First-principles data

We ran GFN1-xTB (tight binding) on zinc blende Si0.5Ge0.5 (applied [001]–[110] shear of +3%) and found that its energy relative to the unstrained structure is 3.120 meV per atom and its shearing stress is 1.458 GPa. When Ti3Si5C8 (space group P3m1) is calculated with PBEsol, the θD from the mean sound velocity is 720.3 K. We ran HSE06 on BiCr2AgCl8 (space group I422) (remark: not the ground state) and found that its D_calc is 4.062 g/cm^3, its average distance from each atom to its closest neighbor is 2.468 Å, its cell length a is 6.736 Å, its c is 12.69 Å and its mean distance between the Cl site and its first-shell neighbors is 2.381 Å. When GaAl3As3Bi (space group R3m) is calculated with GFN1-xTB (tight binding) (remark: without LO-TO splitting), the highest phonon wavenumber at q = 0 (without LO–TO splitting) is 334 1/cm. We ran HSE06 on WRuCN (space group Amm2) and found that its N(E) within ~0.2 eV of EF is 0.205 states/eV per atom. We ran MACE-MPA-0 (machine-learned potential) on Cs2NiPdCoS4 (space group C2/m) (remark: doubtful: it relaxed to a cell whose proportions differ from the given one's by over 8%) and found that its aggregate shear-wave velocity VS is 1.426 km/s and its θD from the mean sound velocity is 157.2 K. We ran LDA on BiLi2Rb4Sb (space group Amm2) (under uniaxial strain of +3% in the [001] direction) and found that its theoretical electronic band gap is 0.39 eV. When W3RuN4 (space group P-3m1) is calculated with r2SCAN, the N(E) within ~0.2 eV of EF is 0.542 states/eV per atom. We ran optPBE-vdW on Cu3Ba2Se5 (space group Cmmm) and found that its average volume per atom is 28.0 A^3/atom. We ran MS-PBEl on B2 RhAl (space group Pm-3m) and found that its theoretical electronic band gap is 0.00 eV. We ran PBEsol on fluorite-type lanthanum dihydride (space group Fm-3m) (under biaxial strain of +2% in the (110) plane) and found that its average volume per atom is 15.0 A^3/atom. In experiments on unstrained LaH2 (Fm-3m), the volume is 15.00 Å³/atom (diffraction). We ran r2SCAN on MoNaCl6 (space group R-3) (under uniaxial strain of +3% in the [0001] direction) and found that its average volume per atom is 25.8 A^3/atom. When MgTe (space group F-43m) is calculated with r2SCAN, the average volume per atom is 33.8 A^3/atom. Measurements on MgTe (P63mc) find a volume of 32.42 Å³/atom (diffraction). When β-cristobalite silicon dioxide (space group I-42d) is calculated with LDA (remark: doubtful: it includes the strain energy of another functional's geometry), the enthalpy of formation is -3.03 eV/atom. In experiments on SiO2 (cristobalite), the formation enthalpy is -909.5 kJ/mol, or -3.142 eV/atom (298 K, marked uncertain). We ran HSE06 on CdKSbCl6 (space group P312) (under biaxial strain of -1% in the (0001) plane) and found that its theoretical electronic band gap is 4.33 eV. We ran HSE06 on Zr4SbC2As (space group P-6m2) and found that its theoretical electronic band gap is 0.00 eV. We ran r2SCAN on TaCuAg2Te4 (space group P-42m) (at 3 gigapascals) and found that its εs is 8.5. We ran r2SCAN on ScZr (space group Pmma) (1/1 superlattice) and found that its average volume per atom is 23.8 A^3/atom. When Ba2TaSnO6 (space group P4/mmm) is calculated with PBEsol, the min. optical phonon freq. at Γ (imag. as negative) is -36.32 1/cm. When YAlSi (space group P-6m2) is calculated with PBEsol, the average volume per atom is 19.5 A^3/atom. Experiment gives YAlSi (Cmcm) a volume of 19.57 Å³/atom (diffraction). When CdI2-type silicon(IV) sulfide (space group P-3m1) (under biaxial strain of +1.5% in the (0001) plane) is calculated with MACE-MPA-0+D3(BJ) (machine-learned potential), the average volume per atom is 18.6 A^3/atom. Measurements on unstrained SiS2 (I-42d) find a volume of 21.34 Å³/atom (diffraction). When TiW3Se4Te4 (space group Pmm2) is calculated with r2SCAN+rVV10, the D_calc is 8.333 g/cm^3, the average distance from each atom to its closest neighbor is 2.598 Å, the cell length a is 3.456 Å, the b lattice parameter is 13.63 Å, the c is 6.033 Å and the mean Ti-site bond distance (CN = 6) is 2.631 Å. We ran N12 on Cd2Zn3S2Te3 (space group R3m) (at 0.5 GPa) and found that its average volume per atom is 26.6 A^3/atom. When CaGeN (space group P4/nmm) is calculated with PBEsol, the enthalpy of formation is -0.76 eV/atom. When Zn3Cd2S3Se2 (space group R3m) is calculated with M08-SO, the theoretical electronic band gap is 3.48 eV. We ran r2SCAN on TiLaSiGe2 (space group I-4m2) (same cell size and shape as LaTiAlGe2) and found that its ρ0 × λ (∥ c) is 12.51 10⁻¹⁶ Ω m². When ZrHfGe2O8 (space group Cm) (same cell size and shape as HfTiGe2O8) is calculated with SevenNet-0+D3(BJ) (machine-learned potential) (remark: without LO-TO splitting), the highest phonon wavenumber at q = 0 (without LO–TO splitting) is 824 1/cm. We ran rVV10 on CoTeI (space group Pmmn) (under uniaxial strain of +2.4% in the [100] direction) and found that its theoretical electronic band gap is 0.00 eV. We ran HISS on Ag5Sr (space group F-43m) (at 1.5 gigapascals) and found that its min. optical phonon freq. at Γ (imag. as negative) is 53.93 1/cm. When In4BAs3Sb2 (space group Cm) is calculated with PET-OMat-S (machine-learned potential), the enthalpy of formation is -0.02 eV/atom. When Zn3CdSSeTe2 (space group Cm) is calculated with PBEsol (remark: without LO-TO splitting), the highest phonon wavenumber at q = 0 (without LO–TO splitting) is 285 1/cm. When Ga2InNaS4 (space group I4/m) is calculated with LDA, the average volume per atom is 22.2 A^3/atom.